CaY6Li in P-6m2, #187 | PET-OMAD-S (machine-learned potential) | bulk modulus 30 GPa
Li3Cu3NAs in Pmmm, #47 | PET-OMAD-S (machine-learned potential) (remark: without LO-TO splitting) | highest phonon wavenumber at q = 0 (without LO–TO splitting) 884 cm-1
CaBr2, 2D form | PBE | ionization potential 7.60 eV
orthorhombic GeS in Pnma, #62 | GW (G₀W₀@PBE) | calculated energy band gap 1.70 eV; vs measured: band gap = 1.69 eV (orthorhombic layered, 80 K, optical absorption)
CoB in Pnma, #62 | r²SCAN | a 5.116 Å | length of lattice vector b 3.044 Å | c-axis length 3.886 Å | density 7.654 g cm⁻³ | mean nearest-neighbour distance 1.951 Å; vs measured: a = 5.243, b = 3.037, c = 3.948 Å (diffraction, on the paper's own axes), density = 7.25 g/cm³ (single crystal, 291 K, specific gravity)
Ti3VO8 in Immm, #71, +0.5% uniaxial strain along [010] | PBE | maximum spin magnetic moment on a single atom 0.876 Bohr magnetons | elastic strain energy 0.244 meV/atom | uniaxial stress (tension positive) 1.859 GPa
ScNbCS in R3m, #160, -2.4% uniaxial strain along [0001], other dimensions held | r²SCAN | mean nearest-neighbour distance 2.321 Å | shortest S nearest-neighbour distance 2.572 Å | maximum first-shell S–neighbour separation r_max 2.639 Å
MgIrAs2 in R3m, #160, on the lattice of MgIrP2 | PBE | mean nearest-neighbour distance 2.352 Å | mean radius of the first coordination shell around the arsenic site 2.380 Å
AgIn2 in C2/m | SCAN | mean atomic volume 21.8 Å³ per atom; vs measured: AgIn2 (I4/mcm): volume = 22.17 Å³/atom (diffraction)
Hf3TiNb2N6 in C2/m, #12, -3% uniaxial strain along [001] | r²SCAN | density of states within about 0.4 eV of the Fermi energy 0.340 states/eV per atom | elastic strain energy 12.59 meV/atom | uniaxial stress (tension positive) -12.18 GPa
Ni6GeSi5 in Pmm2, #25, -2.4% biaxial strain in the (001) plane | PET-OMat-S (machine-learned potential) | elastic strain energy 12.59 meV/atom | mean in-plane stress σ∥ (positive = tensile) -7.378 GPa
Si3Sn in P-4m2, #115, +1.6% biaxial strain in the (001) plane | PBE | a 4.128 Å | c-axis length 5.717 Å | density 3.461 g cm⁻³ | mean nearest-neighbour distance 2.473 Å | shortest Sn nearest-neighbour distance 2.594 Å | maximum first-shell Sn–neighbour separation r_max 2.594 Å
wurtzite AlP in P6_3mc, #186 | PBEsol | a 3.862 Å | c-axis length 6.339 Å | density 2.351 g cm⁻³ | mean nearest-neighbour distance 2.367 Å | shortest Al nearest-neighbour distance 2.367 Å | maximum first-shell Al–neighbour separation r_max 2.376 Å; vs measured: AlP (F-43m): density = 2.42 g/cm³
tetragonal perovskite BaTiO3 | GW (G₀W₀@PBE) | calculated Eg (direct) 3.723 eV; vs measured: smallest direct gap = 3.05 eV (298 K, optical absorption)
WC-type TaAs, +1.5% biaxial strain in the (0001) plane | PBE | mean atomic volume 17.9 Å³ per atom
BiInO2S in I4mm, #107 | SevenNet-l3i5 (machine-learned potential) | heat of formation -0.99 eV/atom